Calculated properties

[DFT (PBEsol)] Sc2InN3 (I4/mmm), O substituting for N (next to 4 In and 2 Sc), 1 in 15: calculated largest spacing between adjacent energy levels near the Fermi level = 0.636 eV, calculated E_gap (HOMO-LUMO) = 0.000 eV
[DFT (PBEsol)] AlGaIn2Sb4 (Pm), neutral aluminum vacancy, supercell size: 32 atoms: calculated E_gap (HOMO-LUMO) = 0.000 eV
[TPSS] WTi2N3 (C2/m): D(E) averaged from about 0.4 eV below to about 0.4 eV above EF = 0.460 states/eV per atom
[rev-vdW-DF2] W4SeTe7 (Cm), antimony incorporated on the tellurium sublattice (site 4 of 7), with 7.14% antimony (remark: doubtful): calculated largest spacing between adjacent energy levels near the Fermi level = 0.405 eV
[LAK] Nb2TaP3 (P-6m2), neutral phosphorus vacancy (next to 3 Nb and 3 Ta), 24-atom simulation cell, with respect to the elemental phases (remark: doubtful: it includes the strain energy of another functional's geometry): formation energy = 4.03 eV
[PBE+D3(BJ)] Ga8TeSe7 (P3m1), neutral Ga vacancy (site 7 of 8), 48-atom cell, from the pure elements: formation energy = 2.48 eV
[SevenNet-0+D3(BJ) (machine-learned potential)] ScYN2 (P4/mmm): incompressibility = 196 GPa
[DFT (PBE)] Al4In4P4SbAs3 (R3m): mh* (harmonic average over directions) = 0.160 m_e, InAlPAs–InAlPSb mixing energy (R3m endmembers as reference) = 6.146 meV/atom, Hill shear modulus = 33.28 GPa, Young's modulus E in the Hill approximation = 84.34 GPa, C11 = 111.6 GPa, C12 = 38.68 GPa
[revPBE+D3(BJ)] ZnCd2Te3 (I-4m2), (100)-oriented surface, 9.0 Å slab: calculated smallest valence-to-conduction band gap at the same k-point = 1.856 eV
[PET-MAD-S 1.6 (machine-learned potential)] Ti2SiGe (P2/m): mean atomic volume = 15.2 Å³ per atom
[PW91] Ru2ZrBa3O9 (P6_3/mmc), neutral ruthenium vacancy, 30-atom simulation cell, with respect to the elemental phases (remark: doubtful: it includes the strain energy of another functional's geometry): formation energy = 4.26 eV
[DFT (PBE)] ScTiCN (R3m), (11-20) surface, 7.8 Å film: calculated VBM–CBM gap = 0.00 eV
[PBE0@PBE] NbYO4 (P2/c), (001)-oriented surface, 7.9 Å slab: ionization potential (IP) = 8.78 eV
[HSE06@PBE] Pb2SeTe (P-1), (001)-oriented surface, 14.5 Å slab: calculated smallest valence-to-conduction band gap at the same k-point = 0.951 eV [lab value: bulk PbSe0.5Te0.5 (alloy, Fm-3m): band gap = 0.3 eV (300 K, optical gap)]
[DFT (PBEsol)] CuTa (R-3m), (11-20)-oriented surface, 8.3 Å slab: surface energy per unit area = 2.19 J/m^2
[vdW-DF] Al3Zr10Sb3 (P-62m), gallium incorporated on the aluminum sublattice, 1/6 substitution (remark: doubtful: it includes the strain energy of another functional's geometry): ΔE_sub = -0.15 eV
[DFT (PBEsol)] NiPdSi2 (Pmmn), (010)-oriented surface, 4.9 Å slab: vacuum work function = 4.50 eV
[DFT-LDA] B4 MgO, (10-10)-oriented surface, 14.3 Å slab: conduction band minimum below the vacuum level = 2.83 eV [lab value: MgO (rocksalt, Fm-3m): electron affinity = 0.85 eV (300 K)]
[PET-OMAD-S (machine-learned potential)] W7Mo (C2/m), neutral Mo vacancy, 32-atom cell, Mo-rich: formation energy = 3.44 eV
[DFT (r2SCAN)] HfRh3 (Pm-3m), Ti substituting for Hf, 1 in 8: lattice constant a = 3.905 Å, ⟨dNN⟩ (dopant site, 12-fold coordination) = 2.723 Å, relative change in volume per atom = -0.862 %
[rev-vdW-DF2] AuPd (Pm-3m), (110)-oriented surface, 6.8 Å slab: calculated VBM–CBM gap = 0.00 eV
[HSE06@PBE] LaSi2NbO8 (I-4m2), (100)-oriented surface, 6.9 Å slab: calculated smallest valence-to-conduction band gap at the same k-point = 4.535 eV
[HSE06@PBE] HfLi2F6 (P-31m), (10-10)-oriented surface, 4.3 Å slab: ionization potential (IP) = 10.47 eV
[DFT (r2SCAN)] Sn2SSe (R-3m): calculated E_gap (HOMO-LUMO) = 0.038 eV
[HSE03] In3NAs2 (Imm2), (100)-oriented surface, 6.0 Å slab: ionization potential (IP) = 5.38 eV
[MEAM (force field)] bcc Nb, (110)-oriented surface, 9.3 Å slab: surface energy per unit area = 2.25 J/m^2 [lab value: Nb (Im-3m): mean surface energy = 2.1 J/m² (high temperature, near melting point)]
[HSE06@PBE] Al3GaIn2Sb6 (Cm): calculated VBM–CBM gap = 1.00 eV
[AM05] orthorhombic MgSiN2, (100)-oriented surface, 13.2 Å slab (remark: doubtful: it includes the strain energy of another functional's geometry): surface energy per unit area = 2.07 J/m^2
[MACE-MPA-0 (machine-learned potential)] Ga2In3As5 (Cm), (11-20)-oriented surface, 8.4 Å slab: surface energy per unit area = 0.45 J/m^2
[DFT (PBE)] MnCdS2 (R3m), (11-20)-oriented surface, 4.1 Å slab (remark: not the ground state): maximum local spin moment = 4.269 μB
[PBE0@PBE] GaCaGeH (P3m1), (11-20)-oriented surface, 6.2 Å slab: conduction band minimum below the vacuum level = 3.18 eV
[MACE-MPA-0 (machine-learned potential)] Sn3PtS3Se3Te2 (Pm) (remark: doubtful: it relaxed to a cell whose proportions differ from the given one's by over 8%): E_form = -0.29 eV atom⁻¹